crystal & space group & system & theory & remark & result & measured \\
\hline
CaTiF5 & C2/c & - & r²SCAN+U & without LO-TO splitting & highest zone-center phonon frequency 597 cm-1 & - \\
β-CdP2 & - & - & Boltzmann equation in r²SCAN+rVV10 & - & share of the lattice thermal conductivity that is tunnelling between modes at 300 K by the Boltzmann equation in r2SCAN 1.09 %; ratio of the best direction's lattice thermal conductivity to the worst's at 300 K by the Boltzmann equation in r2SCAN 1.17; lattice thermal conductivity in its worst direction at 300 K by the Boltzmann equation in r2SCAN 7.22 W/(m K); mean width of the phonons, as a share of their frequency, at 300 K by the Boltzmann equation in r2SCAN 1.08 %; mean lattice thermal conductivity at 300 K by the Boltzmann equation in r2SCAN 8.03 W/(m K) & thermal conductivity 15 W/(m K) (single crystal, 300 K) \\
alpha-AgGaO2 & R-3m & - & ensemble Monte Carlo (on r²SCAN's valleys corrected by HSE06) & - & electron mobility along the field by Monte Carlo 450 cm²/(V s); mean velocity of electrons over their first 50 nm at 300 kV/cm 3.01 10⁷ cm/s & - \\
rutile F2Mg & - & - & GW (G₀W₀@r²SCAN) & - & calculated band gap 12.6 eV & optical gap 11.8 eV (single crystal, approximate one-photon absorption edge) \\
Ni5Sc4Ti & P4/mmm & - & r2SCAN & - & shear modulus 47 GPa; Young's modulus 126 GPa & - \\
GaPr2(001) & Pnma & - & r²SCAN+rVV10 & - & surface energy 1.1 J/m2 & - \\
O12Ti6V & R-3 & - & r2SCAN & - & formation energy -3.2 eV/atom & - \\
ordered BeTe0.75Se0.25 & I-42m & temperature: 300 & r2SCAN & - & lattice thermal conductivity in its best direction at 300 K by the Boltzmann equation in r2SCAN 39.93 W/(m K); mean lattice thermal conductivity with one isotope of each element at 300 K by the Boltzmann equation in r2SCAN 57.60 W/(m K); share of the heat-carrying phonons' scattering that is by four-phonon collisions at 300 K by the Boltzmann equation in r2SCAN 6.2 %; free path beyond which half of the heat is carried at 300 K by the Boltzmann equation in r2SCAN 157.3 nm; lattice thermal conductivity along a at 300 K by the Boltzmann equation in r2SCAN 39.93 W/(m K); lattice thermal conductivity along b at 300 K by the Boltzmann equation in r2SCAN 39.93 W/(m K) & - \\
Al3Mo & Immm & - & r2SCAN & - & root-mean-square Fermi velocity 3.94 10⁵ m/s; plasma frequency along a 2.81 eV; plasma frequency along b 3.18 eV; plasma frequency along c 3.10 eV & - \\
Hg4TeSeS2 & I-42m & - & r²SCAN+rVV10 & - & density 7.79 g/cm³; energy above competing phases 45 meV/atom; cohesive energy 1.97 eV/atom; states at Fermi level 0.01 per eV per atom & - \\
ZrMn2 & P63/mmc & - & r2SCAN & - & largest atomic moment 3.40 μB; magnetisation 0.00 T; size of the spin polarisation at Fermi level 0.00 %; lead of parallel spins over the best other order -150 meV per magnetic atom & - \\
As2Ca2Mn & Ibam & - & r²SCAN+rVV10 & - & bulk modulus 56 GPa & - \\